(110) zinc blende cadmium telluride surface, 4.7-Å-thick slab by PBE => ionization energy 5.41 eV; vs lab value: ionisation energy = 5.8 eV ((110) face)
rock-salt TiC (space group Fm-3m), (110) surface, 15.3 Å film by LDA => calculated band gap 0.00 eV
(110) tantala surface (space group Cmmm, #65), 11.1-Å-thick slab by r²SCAN => electron affinity 3.98 eV; vs lab value: Ta2O5 (phase not stated): electron affinity = 3.3 eV
InGaP2 (space group Cm, #8), As_{P} (site 2 of 6), substitution level 1/18 by PBE0@PBE => calculated widest gap near the Fermi level 1.775 eV, calculated gap between filled and empty levels 1.775 eV; vs lab value: undoped InGaP2 (phase not stated): band gap = 1.86 eV (lattice-matched to GaAs; varies with ordering)
SnSiO4 (space group P-42_1m, #113), neutral v_{Sn}, 24 atoms per supercell by HSE06 => calculated widest gap near the Fermi level 1.136 eV, calculated gap between filled and empty levels 0.859 eV, net spin moment of the cell 4 μB, largest spin moment on one atom 0.666 μB
Ca2Ir2S5O (space group Amm2, #38) by PBE (remark: doubtful: the gap is so narrow that the bands may be inverted) => hole mass (harmonic mean over directions) 1.891 m_e
beta-divanadium nitride by revPBE => density of states within about 0.4 eV of the Fermi level 0.589 states/eV per atom
MgCd3O4 (space group Pm-3m) by PBE+D3(BJ) (remark: doubtful: it includes the strain energy of another functional's geometry) => energy of mixing from MgO and CdO in the Fm-3m structure 94.41 meV/atom